rock salt GaN with Ca on 8.33% of the cation sites and Si on 8.33% of the cation sites, stress-free, one quasi-random Ga40Ca4Si4N48 cell by PBEsol (remark: not checked against measurements) -> unit-cell edge length a 4.270 Å
Cu₂HfIn (Fm-3m, No. 225) by PBEsol -> lattice parameter along the a axis 6.315 Å; vs observed: a = 6.351 Å (single crystal, single-crystal X-ray diffraction)
Mg/O co-substituted wurtzite Al₀.₇₅Sc₀.₂₅N (2.08% of cation sites Mg, 2.08% of anion sites O), stress-free, one quasi-random Al35Sc12MgN47O cell by HSE06 (remark: not checked against measurements) -> unit-cell edge length a 3.223 Å, unit-cell parameter c 5.004 Å
Si-doped wurtzite AlN with Si on 12.5% of cation sites and charge-compensating vacancies on 4.17% of cation sites, stress-free, one quasi-random Al40Si6N48 cell by r2SCAN (remark: not checked against measurements) -> unit-cell edge length a 3.091 Å, unit-cell parameter c 4.953 Å
La-doped layered hexagonal AlN (8.33% of cation sites, layers held flat), clamped to the wurtzite phase's (0001) plane at 0% biaxial strain, one quasi-random Al44La4N48 cell by PBEsol (remark: not checked against measurements) -> unit-cell edge length a 3.187 Å, unit-cell parameter c 4.684 Å
MgCu2-type Al₂Lu by PBEsol -> lattice parameter along the a axis 7.6715 Å; vs observed: a = 7.742 Å (powder XRD)
TiO₂ in the rutile structure, (111) film strained 25% of the way to the lattice of RuO2, space group C2/m, the ideal rutile cell's axes a ≤ b by LDA (remark: not checked against measurements) -> unit-cell edge length a 4.536 Å, cell parameter along the b axis 4.536 Å, c-axis length 2.927 Å, volume per f.u. 30.12 Å^3, largest absolute difference between a cell angle and 90° 0.4 degrees
random bcc W0.917Si0.083 alloy by r2SCAN -> unit-cell edge length a 3.149 Å, mean Si-Si bond length 2.904 Å, ⟨d(Si-W)⟩ 2.726 Å, mean W-W bond length 2.727 Å